First-principles data

## tetragonal Heusler FeRh₂Sn
r2SCAN results
magnetic moment: 1.03 μB/atom
measured: saturation moment per atom 0.925 μB

## Li2FeWO6 (space group P1)
r2SCAN+U results
magnetic moment: 0.00 μB/atom

## FeTaTe₄ (space group Pmn2₁, no. 31)
r2SCAN+rVV10 results
magnetic moment: 0.00 μB/atom

## VNiPd14 (space group P4/mmm)
r2SCAN results
magnetic moment: 0.12 μB/atom

## hauerite (MnS2) (space group Pa-3)
r2SCAN results
magnetic moment: 0.00 μB/atom

## Ba₅Ca₇ (space group Pmm2, no. 25)
r2SCAN results
magnetic moment: 0.01 μB/atom

## Rb2LiVCl6 (space group C2/m)
r2SCAN+U results
magnetic moment: 0.20 μB/atom

## AgLa₆Ni₃ (space group P2₁/m, no. 11)
r2SCAN results
magnetic moment: 0.05 μB/atom

## F₂O₄Rb₅Tc (space group Amm2, no. 38)
r2SCAN results
magnetic moment: 0.00 μB/atom

## H₄I₅U (space group I4, no. 79)
r2SCAN+rVV10 results
magnetic moment: 0.00 μB/atom

## Al₄HfSc₃ (space group Pmma, no. 51)
r2SCAN results
magnetic moment: 0.00 μB/atom

## Mn3Fe5O12 (space group P1)
r2SCAN+U results
magnetic moment: 0.00 μB/atom